Calculated properties

When stannite Ag2ZnSiSe4 [I-42m] is calculated with r2SCAN+D3(BJ)-ATM, the calculated direct band gap is 0.944 eV.
We ran r2SCAN+SOC on LaYBi2 [R-3m] and found that its ΔEf is -1.21 eV/atom.
When SnGe2 [P-3m1] (+1% biaxial strain in the (0001) plane) is calculated with PET-OMat-S (machine-learned potential), the strain energy Es is 1.967 meV/atom and the mean in-plane stress σ∥ (positive = tensile) is 1.106 GPa.
We ran LDA on rhombohedral Pb2Zn3S2Se3 [R3m] and found that its volume per atom is 26.0 Å³ per atom.
When trigonal ordered Sn0.5Si0.5C3 [P3m1] is calculated with PBEsol, the volume per atom is 9.2 Å³ per atom.
We ran HSE06 on KAuBr2 [P63/mmc] and found that its calculated bandgap is 4.43 eV.
We ran BEEF-vdW on cubic N2H8AtCl [F-43m] (at 1.5 GPa) and found that its calculated bandgap is 3.70 eV.
When rhombohedral CsScTe2 [R-3m] is calculated with LAK, the electron effective mass m* is 0.56 m_e.
We ran r2SCAN on tetragonal Rh5Pt [P4/mmm] and found that its volume per atom is 14.0 Å³ per atom.
We ran PBEsol on tetragonal ordered GaP0.25As0.75 [P-4m2] and found that its G_Hill is 45.54 GPa, its polycrystalline Young's modulus (Hill) is 113.2 GPa, its elastic constant C11 is 142.7 GPa, its elastic constant C12 is 25.72 GPa and its elastic constant C13 is 51.90 GPa.
When triclinic SbP3O4F4 [P1] (on the lattice of SbAs3O4F4) is calculated with r2SCAN+D3(BJ), the frequency of the lowest Γ-point optical mode (negative values denote imaginary frequencies) is 43.88 1/cm.
When Ni2In-type calcium dihydride [P63/mmc] (started as Cmcm) is calculated with r2SCAN, the volume per atom is 11.1 Å³ per atom. Experimentally, CaH2 (Pnma) has a volume of 12.23 Å³/atom (293 K, diffraction).
When η-AuSn4 [Ccce] (-0.8% biaxial strain in the (001) plane) is calculated with PBEsol (remark: without LO-TO splitting), the highest-frequency Γ mode without LO–TO splitting is 143 1/cm.
We ran LDA on Ta7W [Cmmm] and found that its average DOS within approximately ±0.2 eV of the Fermi level is 1.125 states/eV per atom.
We ran HSE06 on rhombohedral lithium hydride [R3m] (-1.5% biaxial strain in the (0001) plane) and found that its calculated bandgap is 4.18 eV.
We ran r2SCAN+rVV10 on tetragonal Sc2Rh4ZnGa [P4/mmm] (remark: doubtful: it includes the strain energy of another functional's geometry) and found that its ΔEf is -0.94 eV/atom.
When cubic CaYCuAl [F-43m] is calculated with PBEsol (remark: without LO-TO splitting), the highest-frequency Γ mode without LO–TO splitting is 249 1/cm.
When orthorhombic ordered Sc0.2Ga0.2Al0.6N [Imm2] is calculated with revTPSS, the calculated bandgap is 2.49 eV.
We ran PET-OMat-S (machine-learned potential) on NbCo4Ga [F-43m] and found that its G_Hill is 60.95 GPa, its polycrystalline Young's modulus (Hill) is 165.8 GPa, its elastic constant C11 is 258.4 GPa, its elastic constant C12 is 167.1 GPa, its elastic constant C44 is 73.93 GPa and its VRH Poisson's ratio is 0.360.
When tetragonal ordered Mg0.5Hg0.5GeP2 [I-4] is calculated with PBEsol (remark: doubtful), the mean electronic dielectric constant ε∞ is 12.71 and the directionally averaged long-wavelength refractive index is 3.565.
When Sb2SSeTe [P21/m] (+2% biaxial strain in the (010) plane) is calculated with HSEsol, the calculated direct band gap is 0.762 eV.
We ran PBEsol on tetragonal Cu3Ag [I4/mmm] (remark: without LO-TO splitting) and found that its highest-frequency Γ mode without LO–TO splitting is 232 1/cm.
We ran BLYP on trigonal RbScGeCl6 [P312] and found that its bulk modulus B0 is 13 GPa.
When K2ScSbTe3S [Pm] is calculated with PBEsol, the ε(0) is 21.6.